{"formula": "rhombohedral BaTiO3", "sg": "R3m", "lab value": "BaTiO3 (P4mm): band gap 3.2 eV", "xc": "GGA-PBEsol", "theoretical band gap [eV]": 2.23}
{"formula": "calcium iron oxide Ca2FeO3", "sg": "P-3m1", "xc": "ωB97X", "theoretical band gap [eV]": 8.63}
{"formula": "RbAuSeTe2", "sg": "C2/c", "xc": "SCAN+rVV10", "theoretical band gap [eV]": 0.71}
{"formula": "potassium yttrium ruthenium hydride KYRuH6", "sg": "F-43m", "xc": "revTPSS", "theoretical band gap [eV]": 2.43}
{"formula": "lanthanum palladium lead silicide LaPdPb2Si", "sg": "I4mm", "xc": "r2SCAN+rVV10+SOC", "theoretical band gap [eV]": 0.00}
{"formula": "gadolinium rubidium thallium sulfide Gd3RbTl2S6", "sg": "C2/m", "xc": "B1WC", "theoretical band gap [eV]": 2.26}
{"formula": "V-Mo compound V3Mo2", "sg": "I4/mmm", "xc": "r²SCAN", "theoretical band gap [eV]": 0.00}
{"formula": "cadmium nitride CdN6", "sg": "C2", "case": "-2.4% uniaxial deformation along [100]", "xc": "HSE", "theoretical band gap [eV]": 3.45}